DFT results

## In6P2As3Sb (No. 115), Te on the Sb site, substituted fraction x = 1/4
BEEF-vdW results
remark: doubtful: it includes the strain energy of another functional's geometry
energy of substitution: -0.2 eV

## Ni3GeS2Se2 (No. 5)
r²SCAN results
lattice parameter a: 11.77 angstrom
b-axis lattice constant: 5.221 angstrom
lattice constant c: 5.238 angstrom

## Nb5Si3 (P63/mcm), Fe substituting for Si, 1 in 12
HSE results
average DOS within approximately ±0.4 eV of the Fermi level: 0.476 states/eV per atom

## WReS3Se (No. 8), isolated sheet, 2 layers thick
MS-PBEl results
average DOS within approximately ±0.2 eV of the Fermi level: 0.474 states/eV per atom

## (001) tetragonal CsReO4 surface (No. 141), film thickness 11.0 Å
HSE06@PBE results
EA: 2.7 eV

## ordered Sn0.0625Ge0.9375 (No. 160), neutral Ge monovacancy (site 2 of 15), 48-atom supercell, Sn-rich conditions
SevenNet-l3i5 (machine-learned potential) results
E_form: 1.7 eV

## nickel tungsten oxide NiWO4 (No. 14)
CHGNet 0.3.0 (machine-learned potential) results
volume per atom: 11 Å³ per atom
observed: NiWO4 (P2/c): volume = 10.65 Å³/atom (diffraction)

## (010) ordered Mg0.25Zn0.75S surface (No. 8), film thickness 7.7 Å
HISS results
IP: 7.3 eV

## NbW2Mo (F-43m), Ti substituting for W (next to 4 Mo and 4 W), 1 in 16
r²SCAN results
lattice parameter a: 6.384 angstrom
⟨d⟩ from the doped site to its 8 NNs: 2.784 angstrom
ΔV/V (per-atom volumes): -0.008 %

## TiPd intermetallic (No. 123), (110) surface plane, film thickness 3.9 Å
HSE results
remark: doubtful: it includes the strain energy of another functional's geometry
surface energy γ: 1.9 J m⁻²

## Zn2In3 intermetallic, thin (100)-oriented layer, thickness ≈ 11 Å, Mg substituted for the outermost In
GGA-PBEsol results
remark: doubtful
work function φ: 3.9 eV

## lanthanum gold oxide La3AuO6 (No. 10)
GGA-PBEsol results
volume per atom: 15 Å³ per atom

## Sc3InHf2N6 (Pm), neutral B interstitial, 24-atom cell, from the pure elements
r2SCAN+D3(BJ) results
remark: doubtful: it includes the strain energy of another functional's geometry
E_form: 4.6 eV

## FeRh2Se4 (P-1), Al substituting for Fe, 1 in 4
r2SCAN+rVV10 results
remark: doubtful: the moment doesn't fit the electron count, so bands are partly filled on this k-mesh
net spin magnetization integrated over the cell: 3.478 μB
highest spin moment of any atom: 3.264 μB

## indium mercury telluride In2HgTe2 (No. 2)
GGA-PBEsol results
lattice parameter a: 4.256 angstrom
b-axis lattice constant: 6.099 angstrom
lattice constant c: 11.51 angstrom

## RuIrNi2Al4 intermetallic (No. 166), (11-20) surface plane, film thickness 10.4 Å
GGA-PBEsol results
work function φ: 4.9 eV

## Cd3Zn3S4Te2 (No. 8), neutral Te monovacancy (next to 1 Cd and 3 Zn), 36 atoms per supercell, pure elements as reference
GGA-PBEsol results
E_form: 1.9 eV

## Ti2Pd2In intermetallic (No. 127), (100) surface plane, film thickness 7.4 Å
HISS results
computed bandgap energy: 0.0 eV

## platinum nickel oxide PtNi3O6 (No. 146), Co on the Ni site (site 3 of 3), substituted fraction x = 1/12
HSE results
remark: doubtful: the run may have ended in a false, metastable or unconverged electronic or spin state
computed widest DOS gap near the Fermi level E_F: 0.382 eV
computed energy separation between the highest filled and lowest empty states: 0.000 eV
highest spin moment of any atom: 1.705 μB

## Pt3Ni5 intermetallic (No. 65), neutral Pt monovacancy (next to 10 Ni and 2 Pt), simulation box of 32 atoms
optPBE-vdW results
average DOS within approximately ±0.4 eV of the Fermi level: 1.537 states/eV per atom
spin polarisation of the electronic states near the Fermi level: -43.70 %
net spin magnetization integrated over the cell: 16.46 μB
highest spin moment of any atom: 0.734 μB

## CrRh3 intermetallic (No. 187), (11-20) surface plane, film thickness 4.0 Å
HSE03 results
computed bandgap energy: 0.0 eV

## titanium palladium phosphide TiPdP, thin (001)-oriented layer, thickness ≈ 11 Å, indices referred to the ordered cell, Zr substituted for the outermost Ti
HSE results
computed bandgap energy: 0.0 eV

## hafnium niobium antimonide Hf2NbSb (No. 123), Ta on the Nb site, substituted fraction x = 1/8
r²SCAN results
energy of substitution: 0.2 eV

## Rb2KNaCu2As2 (No. 6)
GGA-PBEsol results
remark: doubtful
⟨ε_∞⟩: 7.454
polarization-averaged long-wavelength refractive index: 2.730